First-principles data

Crystal & Space group & Case & Theory & Result & experiment \\
\hline
Fe1 Ge3 Ru1 & P-4c2, no. 116 & - & DFT (r2SCAN) & shear modulus μ 89 GPa; E-modulus 224 GPa & - \\
B1 S4 W1 & P21, no. 4 & (001)-oriented surface, atoms: as cut, against: water & HSE06, as a correction to r2SCAN+rVV10 & ionization potential from the HSE06 hybrid functional 5.94 eV; electron affinity (EA) from the HSE06 hybrid functional 3.49 eV & - \\
Ga1 N4 P1 Zn2 & P21, no. 4 & (10-1)-oriented surface & DFT (r2SCAN) & specific surface energy 1.46 J m-2 & - \\
Bi1 Pt1 Sb1 & P213, no. 198 & - & DFT (r2SCAN) & bulk modulus B 103 GPa & - \\
Ir4 Ta1 W3 & Pmm2, no. 25 & - & DFT (r2SCAN) & formation energy -0.36 eV per atom & - \\
Bi8 In1 Ir1 O48 Sc6 Sr16 & P-1, no. 2 & - & r2SCANh & magnetic moment per atom 0.00 μB per atom & - \\
As4 S2 Se1 & Pnma, no. 62 & - & DD-r2SCANH with spin-orbit coupling & DD-r²SCANH direct–fundamental gap difference E_g,dir − E_g 0.07 eV & - \\
Cd2 Cl1 P1 S1 Zn1 & Cc, no. 9 & - & DFT (r2SCAN) & bulk modulus B 39 GPa & - \\
Cs2SnTe3 & P-1 & (110) surface & DFT (r2SCAN) & ionization potential (IP) 4.42 eV & - \\
Ge1 Si5 & Pbam, no. 55 & - & the study of doping limits (r2SCAN+rVV10, against HSE06's band edges) & p-type doping limit above the VBM -0.78 eV; depth of the n-type pinning level below the bottom of the conduction band -0.73 eV & - \\
Be3 Ir1 & P63/mmc, no. 194 & (11-20)-oriented surface & DFT (r2SCAN) & work function Φ 4.46 eV & - \\
Cu17 P9 Si1 & I-4m2, no. 119 & (411)-oriented surface & DFT (r2SCAN) & specific surface energy 0.87 J m-2 & - \\
Ga2 In4 O9 & Cmcm, no. 63 & - & DFT (r2SCAN) & magnetic moment per atom 0.00 μB per atom & - \\
CsLaMgTe3 & Cmcm & Li on Mg's site & the study of a defect (r2SCAN, along one configuration coordinate) & total Huang-Rhys (HR) factor of the defect centre 46.3 & - \\
hexagonal Laves phase HoMg2 & - & - & DFT (r2SCAN) & elongation of the Wulff shape 1.03; equilibrium crystal shape (ECS) flatness 1; Wulff area fraction of the main facet family 31 %; average surface energy of the equilibrium crystal shape 1.00 J m-2; Wadell sphericity of the Wulff polyhedron 0.98; area fraction of {0001} facets in the Wulff shape 4 % & - \\
ordered Ga1.5Al0.5O3 & P21/m, no. 11 & carriers: electrons & HSE06 with spin-orbit coupling where it matters & electron effective mass 0.32 m0 & - \\
Zn6As3Br2Cl & Pbam & Li on Zn's site & r2SCAN+rVV10, against HSE06's band edges & deepest defect transition level, from the nearer of the VBM and CBM 1.09 eV; donor ionisation energy (E_C − E_D) 1.40 eV; E_A − E_V 1.09 eV & - \\
Rh2MnPb & Fm-3m & (331) surface & DFT (r2SCAN) & specific surface energy 1.37 J m-2 & - \\
Cu3 Ho2 O6 Sc1 & P63/mcm, no. 193 & - & DFT (r2SCAN) & formation energy ΔE_cp relative to the most competing phases 33 meV atom⁻¹ & - \\
Ir6 La12 Ru1 & R-3, no. 148 & - & DFT (r2SCAN) & average volume per atom 30.4 Å³/atom & - \\
As1 Cs1 Ir1 Pt1 Si1 & Imm2, no. 44 & - & DFT (r2SCAN) & average volume per atom 24.2 Å³/atom & - \\
B2 Ir1 Mn1 & Amm2, no. 38 & double counting: fixed, kelvin: 600 & r2SCAN+DMFT at 600 K with a fixed double counting, paramagnetic & PM-state E_gap (DMFT) 0.0 eV; largest instantaneous local magnetic moment along one axis from DMFT 2.65 Bohr magnetons & - \\
Cs3Ga13As10 & Pm-3 & - & r2SCAN+rVV10 & bulk modulus B 56 GPa & - \\
Bi1 Cu2 S2 Sb1 Se2 & Pmn21, no. 31 & (100)-oriented surface & r2SCAN+D4 & specific surface energy 0.39 J m-2 & - \\
Al1 Ga1 Ni1 Pt5 & P4/mmm, no. 123 & - & DFT (r2SCAN) & calculated density 16.47 g/cc; formation energy ΔE_cp relative to the most competing phases 11 meV atom⁻¹; cohesive energy E_c 5.53 eV per atom; total density of states (TDOS) at E_F 0.50 per eV per atom & - \\
S1 Ta2 & P4/nmm, no. 129 & (001)-oriented surface & vdW-DF3-opt2 & specific surface energy 0.35 J m-2 & - \\
Mn1 Ni2 & C2/m, no. 12 & (22-1)-oriented surface & DFT (r2SCAN) & work function Φ 4.67 eV & - \\
Cd1 P1 Ra1 Se2 Sm1 & Cmcm, no. 63 & - & r2SCAN+rVV10 & average volume per atom 28.3 Å³/atom & - \\
scheelite-type YVO4 & - & - & hybrid DFT (HSE06) & average volume per atom 11.8 Å³/atom & YVO4 (I41/amd): volume 13.28 Å³/atom (diffraction) \\
Mg3 N2 O6 Sc4 & I4/mmm, no. 139 & - & DFT (r2SCAN) & magnetic moment per atom 0.00 μB per atom & - \\
Ga2SiO5 & Pnnm & element: Ga & r2SCAN-L & site-averaged ⁷¹Ga isotropic chemical shielding 1692 ppm; ⁷¹Ga magnetic shielding spread among Ga sites 48 ppm & - \\
Ru2 Ta1 Ti1 & Fm-3m, no. 225 & - & DFT (r2SCAN) & shear modulus μ 92 GPa; E-modulus 245 GPa & - \\